DFT results

According to HSE06 hybrid DFT, ZnSc2S4 [Fd-3m] (on the r2SCAN structure) has a theoretical band gap of 1.57 eV. Experimentally, it has a band gap of 2.07 eV (powder, diffuse reflectance).

At the rVV10 level, half-Heusler ZrCoSb [F-43m] shows a formation energy of -0.67 eV per atom.

At the PBE+D3 level, hcp Tb [P63/mmc] shows a lattice constant a of 3.570 Å and a lattice constant c of 5.604 Å. In experiments on Tb (P63/mmc), a = 3.6, c = 5.67 Å (hcp (A3)).

At the revPBE level, cesium silver fluoride (Cs2AgF4) [Cmce, No. 64] shows a lattice constant a of 14.664 Å, a lattice constant b of 6.887 Å and a lattice constant c of 6.887 Å.